Computed values

At the PET-OMAD-S (machine-learned potential) level, AuTlGa (space group Imma) shows a ΔEf of -0.04 eV per atom.
According to DFT-r2SCAN, monoclinic InSc2GaAl2N6 (space group Cm) (remark: doubtful: it includes the strain energy of another functional's geometry) has a ΔEf of -1.23 eV per atom.
At the PBE+D3(BJ) level, rutile SnO2 (space group P42/mnm) (remark: doubtful: it includes the strain energy of another functional's geometry) shows a ΔEf of -1.80 eV per atom. Measurements on it find a formation enthalpy of -581 kJ/mol, or -2.01 eV/atom (cassiterite, 298 K).
According to DFT-PBE, tetragonal GeSc2Te4 (space group I-4m2) has a ΔEf of -0.81 eV per atom.
At the PBE+D3 level, monoclinic In3Sb3SeS8 (space group Cm) shows a ΔEf of -0.53 eV per atom.
According to DFT (LDA), Al3PN2 (space group Cmc21) (remark: doubtful: it includes the strain energy of another functional's geometry) has a ΔEf of -1.33 eV per atom.
According to DFT-r2SCAN, cubic ordered In0.75Ga0.25P (space group P-43m) has a ΔEf of -0.40 eV per atom.
According to DFT (LDA), tetragonal Ni4AgCuSn2 (space group P4/mmm) (remark: doubtful: it includes the strain energy of another functional's geometry) has a ΔEf of -0.08 eV per atom.
At the PET-MAD-S 1.6+D3(BJ) (machine-learned potential) level, a sheet of InSe (space group R3m) (1 layer) shows a ΔEf of -0.61 eV per atom.
At the DFT (LDA) level, tetragonal AuBr (space group P42/ncm) (remark: doubtful: it includes the strain energy of another functional's geometry) shows a ΔEf of -0.22 eV per atom. In the lab, it shows a formation enthalpy of -14 kJ/mol, or -0.07255 eV/atom (powder, 298.15 K, evaluated thermochemical table).
At the PET-MAD-S 1.6 (machine-learned potential) level, trigonal Zn6As3BrCl2 (space group P31m) shows a ΔEf of -0.54 eV per atom.
According to rev-vdW-DF2, orthorhombic MoO2Cl2 (space group Pmc21) has a ΔEf of -1.62 eV per atom. Experiment gives MoO2Cl2 (phase not stated) a formation enthalpy of -727 kJ/mol, or -1.51 eV/atom (298 K, hydrolysis calorimetry).
According to PBE+D3(BJ), hexagonal VS2 (space group P63/mmc) has a ΔEf of -0.99 eV per atom.
According to PBE+D3(BJ), an atomically thin sheet of monoclinic BiSb3Se2Te4 (space group Pm) (1-layer) has a ΔEf of -0.11 eV per atom.
According to SevenNet-0 (machine-learned potential), trigonal CoRh2Al3 (space group P-3m1) has a ΔEf of -0.95 eV per atom.
According to DFT-PBE, monoclinic In8AlGaP2As8 (space group Pm) has a ΔEf of -0.25 eV per atom.